Computed values

- β-NaFeO2-type ZnGeN2, under biaxial strain of -0.5% in the (001) plane: DFT-PBE longest distance from N to its first shell of neighbours 2.058 Å, strain normal to the (001) plane 0.242 %
- Al3P2N, two-dimensional crystal: DFT-PBEsol electron affinity 2.94 eV
- MnB2 (space group P6/mmm), -3.6% biaxial strain in the (11-20) plane: MACE-MPA-0 (machine-learned potential) (remark: not the ground state) energy relative to the unstrained cell 30.58 meV/atom, mean in-plane stress, positive in tension -20.33 GPa
- AlCd2 (space group I4/mmm, #139): DFT (LDA) volume 19.1 Å³ per atom
- ordered Ta1.5Nb0.5O5 (space group Pm, #6), +2% biaxial strain in (001), no Poisson relaxation: SevenNet-l3i5 (machine-learned potential) energy relative to the unstrained cell 12.30 meV/atom, mean in-plane stress, positive in tension 6.395 GPa
- PdS2 (space group P-3m1), at 3 GPa: DFT-PBEsol (remark: doubtful) mean Fermi velocity 4.797 10⁵ m/s
- VNa2CS (space group P-6m2, #187): PET-OMat-S (machine-learned potential) formation energy 0.12 eV per atom
- VMoCo2As4 (space group P-6m2, #187): PET-OMat-S (machine-learned potential) volume 14.9 Å³ per atom
- Ti8C5 (space group R-3m), -1.2% biaxial strain in the (0001) plane: PET-OMat-S (machine-learned potential) energy relative to the unstrained cell 4.468 meV/atom, mean in-plane stress, positive in tension -4.896 GPa
- ScGa3O6 (space group Cm, #8), under biaxial strain of -1.2% in the (001) plane: MACE-MPA-0 (machine-learned potential) energy relative to the unstrained cell 3.110 meV/atom, mean in-plane stress, positive in tension -3.621 GPa
- ZrSiO4 (space group P4/nbm, #125): DFT-r2SCAN calculated smallest direct gap 3.909 eV
- zinc-blende ZnS (space group F-43m, #216): DFT-PBE hole mass (harmonic mean over directions) 0.372 m_e [lab value: hole mass 0.59 m_e (zincblende, 300 K)]
- wurtzite GaAs (space group P63mc), on the lattice of AlAs: DFT-PBEsol elastic constant C33 146.7 GPa, elastic constant C44 34.21 GPa, Poisson's ratio (Hill average) 0.236, longitudinal speed of sound in a polycrystal 4.810 km/s, transverse speed of sound in a polycrystal 2.829 km/s, elastic Debye temperature 328.7 K [lab value: unstrained GaAs (F-43m): Poisson's ratio 0.24, transverse speed of sound 3.35 km/s (300 K), Debye temperature 347 K (calorimetric, heat capacity from 1 to 30 K); unstrained GaAs (cubic, F-43m): longitudinal speed of sound 5.2 km/s]
- Ni5Ge3 (space group C2/c, #15), uniaxial [001] strain of +1%: DFT-PBEsol longest distance from Ni to its first shell of neighbours 2.840 Å, mean transverse strain -0.312 %
- fluorite-type Sn2Pt (space group Fm-3m, #225): DFT-PBE density 10.22 g/cm³, mean distance to the nearest neighbour 2.837 Å, lattice constant a 6.551 Å, mean distance from the Sn site to its 4 nearest neighbours 2.837 Å [lab value: a = 6.42 Å (fluorite, 298 K)]
- TaW2VO8 (space group Cmm2, #35): DFT-r2SCAN formation energy -2.42 eV per atom